Simulation summary

Na₂AgTiF₇ (Cm)
functional: PBEsol
static dielectric constant: 11.8

Sr2AlNbO6 (Fm-3m), +1.6% uniaxial strain along [110], other dimensions held
functional: r²SCAN
static dielectric constant: 28.3
experiment: unstrained Sr2AlNbO6 (Fm-3m): static permittivity 18.7 (polycrystal, 90 K, capacitance bridge)